Calculated properties

* antifluorite dipotassium telluride: GW (G0W0 from PBEsol) calculated E_gap 3.6 eV
* YNaSe2 (R-3m): GW (G0W0 from PBEsol) calculated E_gap 3.0 eV
* MgCdSe2 (R-3m): hybrid DFT (HSE06) calculated E_gap 1.5 eV
* CaF2 (Fm-3m), on the lattice of CdF2: DFT-PBEsol calculated E_gap 7.4 eV; vs expt.: unstrained CaF2 (Fm-3m): band gap 12.0 eV (298 K)
* rhombohedral perovskite lanthanum aluminium oxide, under 3 GPa: HSE06@PBE calculated E_gap 5.7 eV; vs expt.: LaAlO3 (R-3c) at ambient pressure: band gap 5.6 eV (single crystal, optical measurement)
* Ta2WN3 (P-6): rVV10 calculated E_gap 0.0 eV
* gallium monophosphide, -1.2% biaxial strain parallel to (001): GW (G0W0 from PBE) calculated E_gap 1.9 eV; vs expt.: unstrained GaP (F-43m): band gap 2.24 eV (300 K)
* cubic zinc monosulfide, under 6 GPa: PBE+D3 calculated E_gap 2.5 eV; vs expt.: ZnS (zincblende, F-43m) at ambient pressure: band gap 3.66 eV (300 K, direct)